| Compound | Symmetry | Case | Functional | Remark | Result | experiment |
|---|---|---|---|---|---|---|
| RhPtCu2 | P4/mmm | - | DFT-LDA | - | near-Fermi-level density of states (DOS, window half-width ≈ 0.4 eV) 1.372 states/eV per atom | - |
| Ba2Mg2SiGe | Pmc21 | - | DFT-LDA | - | formation energy referenced to the Pnma phases of BaMgSi and BaMgGe 0.051 meV atom⁻¹ | - |
| Zr5Ru4Cu | P4/mmm, tetragonal | (101) surface plane, 12.6 Å film | GGA-PBEsol | - | vacuum work function 3.83 eV | - |
| CaPuO4 | R-3m, rhombohedral | (11-20) surface plane, 3.8 Å film | GGA-PBEsol | - | magnetic moment 0.33 μB per atom | - |
| Ba2SrY3Ag3In3 | Imm2 | - | GGA-PBEsol | - | near-Fermi-level density of states (DOS, window half-width ≈ 0.4 eV) 0.718 states/eV per atom; formation energy referenced to the F-43m phases of SrYAgIn and BaYAgIn 2.722 meV atom⁻¹ | - |
| Ga2Te5 | I4/m, tetragonal | - | evGW0@r2SCAN | - | computed widest DOS gap near the Fermi level EF 1.685 eV; computed gap between the highest occupied and lowest unoccupied levels 1.685 eV | Ga2Te5 (I4/m): smallest direct gap 1.36 eV (film, optical absorption corrected for scattering) |
| FePd3Cu | Cmcm, orthorhombic | - | vdW-DF-C09 | doubtful: it includes the strain energy of another functional's geometry | formation enthalpy -0.08 eV atom⁻¹ | - |
| Cs2Rb2HgBi2 | R-3m, rhombohedral | Te_Bi center, 1 in 8 | PET-OMat-S+D3(BJ) (machine-learned potential) | - | substitutional energy -1.12 eV | - |
| Sn3Si2 | Imma, orthorhombic | V_Si^× center (site 2 of 2), 30-atom cell, Sn-rich | MS-B86bl | doubtful: it includes the strain energy of another functional's geometry | energy of formation 2.13 eV | - |
| NaHF2 | Pnnm, orthorhombic | V_Na^× center, 32-atom cell | GGA-PBEsol | - | total spin magnetic moment of the cell 1 μ_B; maximum spin magnetic moment on a single atom 0.084 μ_B | - |
| Ta6C3N | R3, rhombohedral | Ge_C center (site 3 of 3), 1 in 12 | GGA-PBEsol | - | near-Fermi-level density of states (DOS, window half-width ≈ 0.4 eV) 0.383 states/eV per atom | - |
| CsSr2Nb3O10 | P4/mmm, tetragonal | V_Sr^× center, 32-atom cell | r2SCAN meta-GGA | - | computed gap between the highest occupied and lowest unoccupied levels 0.000 eV | - |
| LaTiO3 | R-3c, rhombohedral | Cl_O center, 1 in 18 | GGA-PBEsol | - | substitutional energy 4.30 eV | - |
| Ti2NbAl9 | C2/m, monoclinic | Sn_Al center (site 2 of 5), 1 in 27 | rev-vdW-DF2 | - | near-Fermi-level density of states (DOS, window half-width ≈ 0.4 eV) 0.340 states/eV per atom | - |
| PtRhNiAl3 | I4/mmm, tetragonal | - | r2SCAN meta-GGA | - | formation enthalpy -0.94 eV atom⁻¹ | - |
| Hf3Ru4Al | R-3m | - | PBEsol+DMFT | - | largest local d moment surviving at long times in the paramagnet 0.016 μ_B; largest equal-time local magnetic moment of any d shell 1.440 μ_B | - |